Computed values

half-Heusler ZnLiP | r2SCAN meta-GGA | V/N: 15 Å³/atom [experiment: volume 16.08 Å³/atom (diffraction)]
wurtzite MgTe | DFT (PBEsol) | V/N: 33 Å³/atom [experiment: volume 32.42 Å³/atom (diffraction)]
Pd$_{2}$Au$_{5}$Ni [No. 21] | r2SCAN meta-GGA | V/N: 16 Å³/atom
Hf$_{3}$STe$_{5}$ [No. 156] | rVV10 | V/N: 30 Å³/atom
NaSi [No. 156] | DFT-LDA | V/N: 25 Å³/atom [experiment: NaSi (C2/c): volume 24.23 Å³/atom (293 K, diffraction)]
Bi$_{2}$TlAl [No. 122] | PET-MAD-S 1.6 (machine-learned potential) | V/N: 36 Å³/atom
Ga$_{4}$Ge$_{4}$Te$_{3}$S [No. 6] | DFT-LDA | V/N: 26 Å³/atom
ZnHgTe$_{2}$ [No. 122] | PET-OMAD-S (machine-learned potential) | V/N: 31 Å³/atom
InWTiC [No. 187] | DFT (PBEsol) | V/N: 14 Å³/atom
SrNiRuGe2 [I-4m2], +3% biaxial strain in the (001) plane | rMS-RPBEl | V/N: 19 Å³/atom
NiCu$_{5}$ [No. 123] | r2SCAN meta-GGA | V/N: 11 Å³/atom
3R-CuInO$_{2}$ | r2SCAN meta-GGA | V/N: 14 Å³/atom [experiment: volume 13.60 Å³/atom (diffraction)]
Ga$_{2}$Ru [No. 70], at 9 GPa | DFT-LDA | V/N: 13 Å³/atom
Ca$_{2}$STe [No. 123] | DFT (PBEsol) | V/N: 27 Å³/atom
Sc$_{2}$AgAsSe$_{2}$ [No. 119], +2% strain applied along the [100] axis | vdW-DF3-opt2 | V/N: 27 Å³/atom
In$_{2}$Ag$_{2}$MgSr [No. 164] | HISS+SOC | V/N: 25 Å³/atom